Computed values

Within GGA-PBE, the (111) surface plane of Ag3V [Pm-3m] (4.8 Å film) is found to have a surface energy of 0.91 J/m2.

Within GGA-PBEsol, the (100) surface plane of FeMnNi2 [I-4m2] (3.5 Å film) (remark: not the ground state) is found to have a total magnetic moment per atom of 2.12 μB per atom.

Within GGA-PBEsol, ordered In0.625Al0.375P0.5As0.5 [P1] is found to have an a of 4.114 angstrom, a lattice constant b of 9.187 angstrom and a lattice parameter c of 10.91 angstrom.

Within SevenNet-l3i5 (machine-learned potential), a Se_P center (next to 6 Al) in Al2P3Sc [P-6m2] (1 in 12) is found to have a ΔE_sub of -0.89 eV.

Within LDA, a neutral Ge interstitial in TiPtGe [I-4m2] (under +0.8% of biaxial strain in the (001) plane (on the ordered crystal's own axes), 24-atom cell) is found to have a net spin magnetic moment per cell of 0.006 μ_B and a largest local magnetic moment (spin contribution) of 0.001 μ_B.

Within GGA-PBEsol, the (11-20) surface of Rb2PdC2 [P-3m1] (10.7 Å film) is found to have a calculated lowest direct bandgap of 1.285 eV. As measured, bulk Rb2PdC2 (P-3m1) has a smallest direct gap of 2.77 eV (powder, diffuse reflectance).

The (111) surface plane of GdPt3 [Pm-3m] (9.4 Å film) was studied in r²SCAN, where its total magnetic moment per atom equals 1.78 μB per atom.

Within HSE, Ga substituting for Pb in tetragonal PbTiO3 [P4mm] (25% Ga) (remark: doubtful) is found to have a calculated largest energy gap near the Fermi level of 1.301 eV.

A P_C center (site 6 of 6) in C6Si5Sn [P3m1] (5.56% P) was studied in GGA-PBE (remark: doubtful), where its net spin magnetic moment per cell equals 0.248 μ_B and its largest local magnetic moment (spin contribution) equals 0.010 μ_B.

Within GGA-PBEsol, the (001) surface plane of baddeleyite-type hafnium oxide (5.3 Å film) is found to have an E_vac − E_CBM of 2.90 eV. When HfO2 (phase not stated) is measured, the electron affinity is 2.5 eV.

Within GGA-PBE, Zn substituting for Ga in NaLiGaH2 [I4mm] (1 in 5) is found to have an a of 2.993 angstrom, a lattice parameter c of 14.52 angstrom and a relative change in mean atomic volume of -0.335 %.

Within MACE-MPA-0+D3(BJ) (machine-learned potential), a neutral V_O center (next to 4 Zn) in MgO3Zn2 [P2_1] (24-atom cell, from the pure elements) is found to have a defect formation energy of 4.41 eV.

Within GGA-PBE, LiI (lithium iodide) [P6_3mc] is found to have a calculated band gap E_g of 4.38 eV. In experiments on LiI (P63mc), the optical gap is 6.12 eV (film, exciton spectrum).

Within GGA-PBE, NiCo2S4 [I41/amd] is found to have a DOS near E_F (about ±0.4 eV) of 0.527 states/eV per atom.

Within GGA-PBEsol, N3PTi [C2/c] is found to have an a of 9.347 angstrom, a lattice constant b of 8.630 angstrom and a lattice parameter c of 4.963 angstrom.

Within LDA, a (0001) film of Tc (about 9 Å thick) is found to have a calculated band gap E_g of 0.00 eV.

Within GGA-PBE, Al substituting for Pb (site 3 of 3) in Pb5SnSe6 [P2/m] (1 in 10) is found to have a ΔE_sub of 0.54 eV.

An atomically thin sheet of BN (boron nitride) [P-6m2] (2 layers) was studied in HSE (remark: doubtful), where its ionization potential equals 6.62 eV.

The (001) surface of B20 PtAl [P213] (9.7 Å film) was studied in GGA-PBEsol, where its surface energy equals 1.66 J/m2.

Fe3Ni3Pt2 [P-4m2] was studied in MACE-MPA-0 (machine-learned potential), where its modulus of rigidity (Hill average) equals 90.97 GPa, its isotropic Young's modulus in the Voigt–Reuss–Hill (VRH) scheme equals 237.8 GPa, its second-order elastic constant C11 equals 287.0 GPa, its second-order elastic constant C12 equals 172.8 GPa, its second-order elastic constant C13 equals 164.6 GPa and its second-order elastic constant C33 equals 269.1 GPa.

Within GGA-PBEsol, B2 CoAl [Pm-3m] is found to have a DOS near E_F (about ±0.4 eV) of 0.426 states/eV per atom.

Within MACE-MPA-0 (machine-learned potential), a neutral v_N center (next to 3 Nb and 3 V) in N3NbV2 [P-6m2] (24-atom cell, from the pure elements) is found to have a defect formation energy of 2.36 eV.

Within GGA-PBEsol, the (110) surface plane of cubic boron arsenide [F-43m] (16.9 Å film) is found to have a ⟨d_NN⟩ of 2.049 angstrom, an extent of the slab's atomic coordinates along the surface normal of 15.54 angstrom and a min. internuclear distance of 1.999 angstrom.

The (11-20) surface plane of ordered ZnS0.5Se0.5 [R3m] (7.8 Å film) was studied in HSE06@PBE, where its calculated band gap E_g equals 3.26 eV.

A Sb_Si center (6-fold site) in ordered Ge0.5Si2.5N4 [R-3m] (1 in 10) was studied in GGA-PBEsol, where its calculated largest energy gap near the Fermi level equals 1.745 eV and its calculated highest occupied to lowest unoccupied eigenvalue gap equals 0.000 eV.

Within LDA, B20 manganese monosilicide is found to have a DOS near E_F (about ±0.2 eV) of 0.898 states/eV per atom, a spin polarization near the Fermi level of -13.79 % and a largest local magnetic moment (spin contribution) of 0.731 μ_B. Measurements on it find an ordered moment of 0.4 μB (B20, for Mn, approximate, low-temperature helical phase).

As2S3 (arsenic trisulfide) [C2/m] was studied in rev-vdW-DF2, where its E_f equals -0.24 eV/atom. As measured, As2S3 (phase not stated) has a formation enthalpy of -20 kcal/mol (298 K).

Within optB86b-vdW, an Al_Si center (site 2 of 4) in ordered Ge0.2Si0.8C [P3m1] (1 in 16) (remark: doubtful: it includes the strain energy of another functional's geometry) is found to have a ΔE_sub of 1.37 eV.

Within GGA-PBEsol, a neutral Fe_Pt center in L10 iron platinum [P4/mmm] (32-atom cell, Pt-rich) is found to have a defect formation energy of 1.22 eV.

Cd3STe2 [P31m] was studied in BLYP, where its E_f equals -0.57 eV/atom.

Within GGA-PBE, the (0001) surface plane of Co3Ga [P6_3/mmc] (8.1 Å film) is found to have a calculated band gap E_g of 0.00 eV.

ordered Ge0.5Si0.5O2 [F222] was studied in GGA-PBEsol, where its mass density equals 4.758 g cm⁻³, its ⟨d_NN⟩ equals 1.797 angstrom and its average distance between Ge and its 6 nearest neighbours equals 1.873 angstrom.